Computed values

Compound; Space group; System; measured; Theory; Remark; Result
9R-BaGeO3; -; -; -; HSE06 hybrid DFT; -; bulk modulus 126 GPa
Mg3IrO6; R-3; -; -; r2SCAN meta-GGA; -; "a-axis lattice constant 8.577 Å; unit cell dimension c 10.14 Å; calculated density 5.571 g/cc; mean nearest-neighbor separation 1.958 Å; shortest center-to-vertex distance in the Mg coordination polyhedron 2.011 Å; longest Mg bond length in the first coordination shell 2.182 Å"
Ca2CuFeO3Se; P4/nmm, tetragonal; -; -; optPBE-vdW; -; net spin moment 0.5 μ_B/atom
PdSe2; P63/mmc; -; -; optB88-vdW; doubtful: it includes the strain energy of another functional's geometry; heat of formation 0.0 eV atom⁻¹
NaIn2Br3; C2/m, monoclinic; C2 ordering, 50% unlike pairs; -; r2SCAN meta-GGA; -; me* 0.41 mₑ
AsO2; Im-3m, cubic; -; -; rev-vdW-DF2; -; electronic density of states near the Fermi level (within about 0.4 eV) 0.568 states/eV per atom
CoNi3Cu2; P3m1, trigonal; uniaxially strained by -1.2% along [11-20]; -; mBEEF; -; net spin moment 0.6 μ_B/atom
B2 CoFe; Pm-3m; +1.6% uniaxial strain along [001]; unstrained Fe0.5Co0.5 (Pm-3m): saturation moment per atom 2.42 μB (magnetization); rVV10; -; net spin moment 2.3 μ_B/atom
CaLaIr4As4; P4/mmm, tetragonal; (001)-plane biaxial strain: +3%; -; vdW-DF-cx; -; electronic density of states near the Fermi level (within about 0.2 eV) 0.640 states/eV per atom
VRuCoAl; P4mm, tetragonal; -; -; DFT (PBEsol); -; lowest optical phonon frequency at Γ (imaginary shown as negative) 177.9 1/cm
Pb2LiCuS2F2; P-4m2, tetragonal; -3.6% equibiaxial strain in (001), other strain components zero; -; HSE06 hybrid DFT; -; me* 0.39 mₑ
NbTaGe; I4/mmm, tetragonal; -; -; rSCAN; -; theoretical E_gap 0.0 eV